DFT results

Q: What does r2SCAN+D3(BJ) give for a (001)-oriented surface of Ca2W2N5 (calcium tungsten nitride) (C2/m, monoclinic) (17.1 Å thick)?
A: The surface energy is 0.98 J/m2.

Task: estimate the MACE-MPA-0 (machine-learned potential) result for Li9SiGe2 (Immm).
Answer: transverse speed of sound in a polycrystal 2.994 km/s and elastic Debye temperature 399.6 K

Task: estimate the TASK result for the Rh_{Sn} defect in cassiterite (SnO2) (substituted fraction x = 1/16).
Answer: net spin moment of the cell 1 μB and largest spin moment on one atom 0.679 μB

Q: What does AM05 give for the Vac_{Mg}^{0} defect (next to 3 Ag, 1 Ga and 10 Mg) in Mg6Ag2Ga intermetallic (P-3m1, trigonal) (36-atom simulation cell, with respect to the elemental phases) (remark: doubtful: it includes the strain energy of another functional's geometry)?
A: The defect formation energy is 0.44 eV.

As measured, KBF4 (Pnma) has a volume of 13.97 Å³/atom (diffraction).
Q: What does PET-MAD-S 1.6+D3(BJ) (machine-learned potential) give for avogadrite (KBF4)?
A: The volume is 13.1 Å³/atom.

Task: estimate the SOGGA result for the (11-20) surface of KMg2Cd2As3 (R-3m) (11.0 Å film).
Answer: calculated band gap 0.63 eV

Task: estimate the HSE06 hybrid DFT result for LiOsF6 (lithium osmium fluoride) (R-3, rhombohedral).
Answer: calculated band gap 3.55 eV

Task: estimate the r2SCAN meta-GGA result for the Vac_{Ta}^{0} defect (site 3 of 3) in TiTa3NbC5 (titanium tantalum niobium carbide) (Cm, monoclinic) (30-atom supercell).
Answer: mean outward shift of the defect site's first shell of neighbours 0.064 Å and largest shift of a host atom 0.138 Å

Q: What does DFT (PBEsol) give for the Os_{Fe} defect (9-fold site) in Fe3Al4 intermetallic (I4/mmm, tetragonal) (substituted fraction x = 1/15)?
A: The density of states within about 0.4 eV of the Fermi level is 0.493 states/eV per atom, the spin polarisation near the Fermi level is 13.14 %, the net spin moment of the cell is 14.79 μB and the largest spin moment on one atom is 1.934 μB.

Q: What does r2SCAN meta-GGA give for the Vac_{Se}^{0} defect (site 1 of 7) in W3TaSSe7 (Pm, monoclinic) (24-atom supercell)?
A: The density of states within about 0.4 eV of the Fermi level is 0.314 states/eV per atom.

Task: estimate the r2SCAN+rVV10 result for Ag2WSe4 (silver tungsten selenide) (I-42m, tetragonal).
Answer: energy of formation -0.23 eV/atom

Task: estimate the HSE12s+SOC result for a (110) film of Sr2AuBi (about 8 Å thick, with As for the outermost Bi).
Answer: calculated band gap 0.25 eV